monoclinic Pb2BaCs2Te4 (space group C2/m), +1.2% shear, axes [001] and [010] / GW (G0W0 from HSE06) / calculated electronic band gap: 1.7 eV
orthorhombic Ni3CuV4 (space group Fmm2) / r2SCAN / calculated electronic band gap: 0.0 eV
monoclinic C8H4I2O2 (space group C2/c), in the C8H4Br2O2 lattice / OFR2 / calculated electronic band gap: 3.3 eV
monoclinic C8H20Cl4Se2Sn (space group P21/c), under 1 GPa / DD-RSH-CAM / calculated electronic band gap: 5.3 eV
monoclinic SnCd2Se3S (space group Cm), ε_[001] = +1.2%, uniaxial / HSE06 / calculated electronic band gap: 2.2 eV
orthorhombic LiNiLa2Ge4 (space group Amm2) / r2SCAN / calculated electronic band gap: 0.0 eV
monoclinic C18H14N2S4 (space group P21/c), under biaxial strain of -1% in the (100) plane / r2SCAN+D4 / calculated electronic band gap: 2.3 eV
BaMgF4 (space group Cmcm), +1% uniaxial strain along [010] / HSE06 / calculated electronic band gap: 9.2 eV; vs measured: unstrained BaMgF4 (Cmc21): optical gap 9.5 eV (absorption onset from transmission and excitation spectra)